Crystal & Symmetry & Theory & Volume [Å³/atom] & expt. \\
\hline
Na2Ta3O6 & No. 189 & r2SCAN+rVV10 & 11.8 & - \\
NiCoF6 & No. 2 & r2SCAN+U & 11.3 & - \\
Sr3TlN & No. 221 & r2SCAN meta-GGA & 29.3 & - \\
Cs2HfF6 & No. 164 & PBE0 & 20.5 & volume 19.65 Å³/atom (diffraction) \\